Calculated properties

Experiment gives Li2CO3 (C2/c) an optical gap of 7.5 eV (roughly, between 7.1 and 7.6 eV by the onset's assumed shape, at 295 K, by reflection electron energy loss spectroscopy). HSE06 predicts that zabuyelite (Li2CO3) has a calculated least direct gap of 7.30 eV.

r²SCAN gives tetragonal NaTlF4 (space group #141) a static dielectric constant of 8.3.

HSE06 predicts that Ca2CdS3 (space group Immm) has a calculated least direct gap of 3.45 eV.

r2SCAN+U predicts that monoclinic CuIn2TiO6 (space group #14) has a largest atomic moment of 0.59 μB, a magnetisation of 0.00 T and a lead of parallel spins over the best other order of -93 meV per magnetic atom.

r²SCAN gives cubic LuPt2Cu (space group #225) a calculated band gap of 0.00 eV.

PBE gives trigonal K2Pb2Si2O7 (space group #147) a magnetic moment of 0.00 μB/atom.

r²SCAN predicts that tetragonal AgInTe (space group #129) has a density of 6.70 g/cm³, a cohesive energy of 2.64 eV/atom and a states at Fermi level of 0.05 per eV per atom.

PBE predicts that KBa3CuO4 (space group I4mm) has a volume of 21.0 Å³/atom.

r²SCAN gives Hf2NbCo3 (space group P-3m1) a shear modulus of 69.9 GPa and a Young's modulus of 184 GPa.

r2SCAN+D4 predicts that Lu2SbS3Br3 (space group P21/m) has a density of 5.18 g/cm³ and an energy above competing phases of 46 meV/atom.

r²SCAN gives LiEuAs (space group P-6m2) a magnetic moment of 2.33 μB/atom.

HSE06 predicts that spinel CdIn2S4 has a formation energy of -0.73 eV/atom.

In experiments on SiAs2 (Pa-3), the volume is 18.21 Å³/atom (diffraction). r2SCAN+rVV10 gives SiAs2 (space group Cm) a volume of 22.6 Å³/atom.

r²SCAN predicts that orthorhombic Rb4CoO2F3 (space group #65) has a magnetic moment of 0.00 μB/atom.

the Hubbard-I limit (on PBEsol, with multiplets scaled to measurement) predicts that Eu2MgHfO6 (space group R3) has a valence of the lanthanide in the Hubbard-I limit of 3 and a charge-transfer energy from the filled bands to the 4f shell of 3.1 eV.

r²SCAN predicts that tetragonal RbAuC2 (space group #123) has a volume of 26.2 Å³/atom.